crystal, space group, case, functional, remark, result, measured
SnCdSiO5, C2/c, under 4 GPa pressure, optB88-vdW, -, cell volume per atom 12.1 Å3/atom, -
chromium oxide (Cr6O), P-31m, -, HSE06, -, formation energy from the elements 0.95 eV/atom, -
Ba3P6N8O6, P-3, -, r²SCAN, -, cell volume per atom 13.1 Å3/atom, "volume 13.03 Å³/atom (297 K, diffraction)"
1T-tantalum diselenide, -, -, sX-LDA, -, cell volume per atom 20.9 Å3/atom, TaSe2 (P63/mmc): volume 21.75 Å³/atom (diffraction)
Zr3S3SeTe2, Cm, under biaxial strain of -3% in the (001) plane, optPBE-vdW, -, cell volume per atom 26.2 Å3/atom, -
Al2Ga3AsSb4, Imm2, -0.75% axial strain in the [010] direction, HSE06, -, maximum first-shell As–neighbour separation r_max 2.531 Å; average transverse strain 0.172 %, -
Ni-Cu compound Ni2Cu3, P-3m1, -, HSE06, -, formation energy from the elements 0.36 eV/atom, -
lanthanum platinum palladium phosphide (La2PtPdP2), P-6m2, -, r²SCAN, -, "density of states within about 0.2 eV of the Fermi energy 0.287 states/eV per atom; ħω_p (directional average) 2.277 eV; in-plane Drude plasma frequency 2.630 eV; ħω_p,c 1.316 eV; directionally averaged resistivity–mean free path product 43.26 10⁻¹⁶ Ω m²; basal-plane ρλ 34.12 10⁻¹⁶ Ω m²", -
Au-In-Sn compound Au10InSn, C2/m, -, PET-OMat-S (machine-learned potential), without LO-TO splitting, highest optical phonon frequency at Γ 133 cm^-1, -
magnesium zinc telluride (MgZnTe2), Pmn21, -, HSE06, -, calculated band gap Eg 2.63 eV, -
MgCd3Te4, P-43m, -, LAK, -, cell volume per atom 36.8 Å3/atom, -
tungsten diphosphide, Cmc21, -, HSE06, -, cell volume per atom 14.5 Å3/atom, volume 14.64 Å³/atom (diffraction)